1. Li2CdSiSe2STe (Cm), +2.4% biaxial strain in the (001) plane, other dimensions held: HSE calculated minimum direct band gap 2.540 eV
2. monoclinic Y2O3 (C2/m): HSE calculated minimum direct band gap 5.841 eV [lab value: Y2O3 (bixbyite, Ia-3): band gap = 5.5 eV]
3. AcScTeO6 (P312, No. 149): optB88-vdW calculated minimum direct band gap 2.756 eV
4. HfSi (F-43m, No. 216): r2SCAN+SOC calculated minimum direct band gap 0.226 eV
5. CdSiAs2 (I-42d), on the lattice of ZnSiAs2: HSE calculated minimum direct band gap 1.924 eV [lab value: unstrained CdSiAs2 (I-42d): band gap = 1.6 eV]
6. NaH2N (C2): rev-vdW-DF2 calculated minimum direct band gap 1.962 eV
7. InAl4As3Bi2 (Imm2, No. 44): HSE calculated minimum direct band gap 0.760 eV
8. Na3Sr3AsSb2 (P-62m): LDA calculated minimum direct band gap 0.814 eV